First-principles data

compound & space group & system & functional & result & measured \\
\hline
W2NiC2 & P4/mbm & - & DFT-PBE & unit cell dimension a 5.980 Å; unit cell dimension c 2.877 Å & - \\
tetragonal Ru4Ni5 & I4/mmm, tetragonal & same cell size and shape as Ru4Ir5 & DFT-PBEsol & aggregate shear-wave velocity V_S 2.851 km s⁻¹; elastic-constant Debye temperature T_D 391.8 K & - \\
cubic Sc2Pt6B & Fm-3m, cubic & - & SevenNet-0 (machine-learned potential) & heat of formation -1.0 eV atom⁻¹ & - \\
triclinic C20H16Cl4Cu4P4 & P-1, triclinic & - & PBEsol+D3(BJ) & theoretical lowest direct band-gap energy E_dir 1.552 eV & - \\
monoclinic ordered Hf0.5Zr0.5Se3 & Pm, monoclinic & same cell size and shape as HfZrS6 & r²SCAN+D3(BJ) & theoretical E_gap 0.0 eV & - \\
ZrPd7Pt & Imm2 & on the lattice of WPd7Pt & DFT-PBEsol & density of electronic states g(E) within roughly 0.2 eV on either side of the Fermi level 0.889 states/eV per atom & - \\
monoclinic TlGaAl3O8 & Cm, monoclinic & - & MACE-MPA-0 (machine-learned potential) & shear modulus (VRH average) 38.37 GPa; Young's modulus E in the Hill approximation 104.0 GPa; VRH Poisson's ratio 0.355; v_L (polycrystal) 5.473 km s⁻¹; aggregate shear-wave velocity V_S 2.597 km s⁻¹; elastic-constant Debye temperature T_D 393.0 K & - \\
monoclinic C12H28NiP2Se4 & P2_1/c, monoclinic & - & rVV10 & volume 11 Å^3/atom & volume 10.85 Å³/atom (100 K, diffraction) \\